strontium thulium niobium oxide Sr₂TmNbO₆ in Imm2, orthorhombic by r2SCAN (remark: has imaginary modes) => electronic permittivity 4.18, refractive index 2.04, birefringence 0.007, reflectance below the gap 0.118, electronic polarisability 17.5 Å³ per formula unit, highest polar longitudinal frequency 858 cm-1
HfAuAl intermetallic in F4̄3m, cubic by HSE06 => electronic permittivity 17.1, refractive index 4.13, birefringence 0.000, reflectance below the gap 0.372, electronic polarisability 12.3 Å³ per formula unit
sodium titanium oxide Na₂TiO₃ in C2/c, monoclinic by HSE06 => electronic permittivity 2.91, refractive index 1.71, birefringence 0.223, reflectance below the gap 0.068, electronic polarisability 7.38 Å³ per formula unit
Li₃Al(BO₃)₂ in P1̄, triclinic by HSE06 => electronic permittivity 2.48, refractive index 1.58, birefringence 0.062, reflectance below the gap 0.050, electronic polarisability 9.00 Å³ per formula unit
cadmium beryllium sulfide CdBeS₂ in Pmc2₁, orthorhombic by HSE06 => electronic permittivity 5.15, refractive index 2.27, birefringence 0.077, reflectance below the gap 0.151, electronic polarisability 10.7 Å³ per formula unit
NbRuSb half-Heusler by r2SCAN => electronic permittivity 20.1, ionic permittivity 14.8, refractive index 4.49, birefringence 0.000, reflectance below the gap 0.404, electronic polarisability 12.1 Å³ per formula unit
RbMgPO₄ (magnesium rubidium phosphate) in Pnma, orthorhombic by r2SCAN (remark: has imaginary modes) => electronic permittivity 2.24, refractive index 1.50, birefringence 0.005, reflectance below the gap 0.040, electronic polarisability 8.07 Å³ per formula unit, highest polar longitudinal frequency 1196 cm-1
Y₂GeTe₄ in C2/m, monoclinic by r2SCAN and r2SCAN+rVV10 => electronic permittivity 12.2, ionic permittivity 33.8, refractive index 3.49, birefringence 0.355, reflectance below the gap 0.308, electronic polarisability 42.9 Å³ per formula unit
perovskite gadolinium orthochromite by r2SCAN+U and HSE06 => electronic permittivity 4.75, ionic permittivity 12.2, refractive index 2.18, birefringence 0.028, reflectance below the gap 0.138, electronic polarisability 7.42 Å³ per formula unit
Mn4SnH2Si4B2O18 in P-1 by HSE06 => electronic permittivity 2.88, refractive index 1.70, birefringence 0.016, reflectance below the gap 0.067, electronic polarisability 31.3 Å³ per formula unit
beta-rhenium(IV) chloride by r2SCAN+rVV10 and HSE06 => electronic permittivity 4.36, ionic permittivity 1.30, refractive index 2.09, birefringence 0.408, reflectance below the gap 0.124, electronic polarisability 15.0 Å³ per formula unit
barium manganese iridium oxide Ba₂MnIrO₆ in Fm3̄m, cubic by HSE06 => electronic permittivity 6.11, refractive index 2.47, birefringence 0.000, reflectance below the gap 0.180, electronic polarisability 20.4 Å³ per formula unit
brushite (CaHPO₄·2H₂O) by HSE06 => electronic permittivity 2.41, refractive index 1.55, birefringence 0.013, reflectance below the gap 0.047, electronic polarisability 9.07 Å³ per formula unit [measured: refractive index = 1.546 (brushite, at 589 nm, single listed index), size of the birefringence = 0.012 (brushite)]
corundum-type gallium sesquioxide by HSE06 => electronic permittivity 3.84, refractive index 1.96, birefringence 0.028, reflectance below the gap 0.105, electronic polarisability 5.60 Å³ per formula unit [measured: electronic permittivity = 3.69 (α, corundum); Ga2O3 (R-3c): refractive index = 2.01 (film, 269 nm, at 633 nm, spectroscopic ellipsometry)]
zinc beryllium sulfide ZnBeS₂ in Pna2₁, orthorhombic by r2SCAN => electronic permittivity 5.22, ionic permittivity 2.74, refractive index 2.28, birefringence 0.035, reflectance below the gap 0.153, electronic polarisability 9.39 Å³ per formula unit
strontium manganese tin oxide Sr₄MnSn₃O₁₂ in Im3̄m, cubic by r2SCAN+U and HSE06 (remark: has imaginary modes) => electronic permittivity 4.30, refractive index 2.07, birefringence 0.000, reflectance below the gap 0.122, electronic polarisability 32.0 Å³ per formula unit, highest polar longitudinal frequency 827 cm-1